Computed values

According to SevenNet-0 (machine-learned potential), Ti<sub>3</sub>GaAl<sub>2</sub> in No. 12 has a G<sub>Hill</sub> of 26.13 GPa, an E<sub>Hill</sub> of 72.90 GPa, a Poisson's ratio (Voigt–Reuss–Hill average) of 0.395, an isotropic aggregate V<sub>P</sub> of 5.707 km s⁻¹, a transverse sound velocity v<sub>t</sub> of the polycrystalline aggregate of 2.378 km s⁻¹ and a Debye characteristic temperature from elastic data of 317.8 K.

At the HISS level, KNa<sub>2</sub>CrO<sub>4</sub> (100) in No. 121 (14.4 Å thick) (remark: doubtful: it includes the strain energy of another functional's geometry) shows a surface energy γ of 0.46 J m-2.

According to SG4, the (100) surface of In3AsSb2 in C2/m (9.1 Å film) has a DOS near E<sub>F</sub> (about ±0.2 eV) of 0.419 states/eV per atom.

At the DD-RSH-CAM level, rhombohedral LaGaO<sub>3</sub> shows a calculated band-gap energy of 6.75 eV. In experiments on LaGaO3 (Pnma), the band gap is 4.4 eV.

According to HSE06 hybrid DFT, BaGe<sub>7</sub>P<sub>12</sub> in No. 148 has a calculated largest eigenvalue gap in the neighborhood of the Fermi level of 1.669 eV and a calculated HOMO-LUMO gap of 1.669 eV. In experiments on it, the band gap is 1.6 eV (powder, diffuse reflectance).

At the HSE06 hybrid DFT level, K<sub>2</sub>HfH<sub>4</sub>F<sub>2</sub> in No. 38 shows a hole conductivity effective mass (directional harmonic mean) of 1.627 m_0.

At the r2SCAN+D3(BJ)-ATM level, neutral antisite tellurium on the iodine sublattice in InTeI in No. 12 (relative to the pure elements, supercell of 36 atoms) (remark: doubtful: it includes the strain energy of another functional's geometry) shows an E<sub>form</sub> of 1.83 eV.

According to DFT (PBEsol), a sheet of Hf2Ta2S4TeSe3 (remark: doubtful) has an electron work function of 5.02 eV.

At the DFT-LDA level, aluminum substituting for zinc in BaMgZn<sub>2</sub>Ga<sub>2</sub> in No. 164 (on 1 of 18 sublattice sites) (remark: doubtful: it includes the strain energy of another functional's geometry) shows a substitution energy E<sub>sub</sub> of 0.06 eV.

According to N12, phosphorus substituting for selenium in Y<sub>2</sub>CdSe<sub>4</sub> in No. 141 (on 1 of 16 sublattice sites) (remark: doubtful) has a total spin magnetic moment of the cell of 0.311 Bohr magnetons and a maximum spin magnetic moment on a single atom of 0.065 Bohr magnetons.

At the r2SCAN meta-GGA level, the (100) surface of Cs2TlCl5 in I4mm (15.4 Å film) shows a surface energy γ of 0.11 J m-2.

According to r2SCAN meta-GGA, InAl<sub>2</sub>As<sub>2</sub>Sb in No. 119 has a mean atomic volume of 26.8 A^3/atom.

According to HSE06 hybrid DFT, Ca<sub>2</sub>Hg<sub>2</sub>Zn<sub>3</sub>S<sub>7</sub> in No. 8 has a volumetric mass density of 4.375 g/cm3, a mean NN distance of 2.428 angstrom, an a of 29.82 angstrom, a b lattice parameter of 4.084 angstrom, a lattice constant c of 5.729 angstrom and an interaxial angle β in the conventional cell of 101.1 degrees.

According to r2SCAN+D3(BJ), Rb<sub>2</sub>TiCl<sub>4</sub>Br<sub>2</sub> in No. 139 has a formation energy per atom of -2.08 eV atom⁻¹.

According to PET-MAD-S 1.6 (machine-learned potential), La<sub>8</sub>AgSn<sub>2</sub> in No. 12 (remark: doubtful: it relaxed to a cell whose proportions differ from the given one's by over 8%) has a mean atomic volume of 31.7 A^3/atom.

At the HSE06 hybrid DFT level, the (010) surface of LiCdInSe3 in Cm (4.2 Å film) shows a calculated lowest direct bandgap of 3.128 eV.